Calculated properties

crystal	space group	system	method	result	lab value
triclinic disilver dimolybdate	-	-	DFT (r2SCAN)	mean atomic volume 13.5 Å³ per atom	volume = 13.36 Å³/atom (diffraction)
MnAl6	Cmcm	-0.8% uniaxial strain along [010]	r2SCAN+rVV10	average DOS within approximately ±0.4 eV of the Fermi level 0.304 states/eV per atom; strain energy E_s 0.610 meV atom⁻¹; uniaxial stress (tension positive) -1.582 GPa	-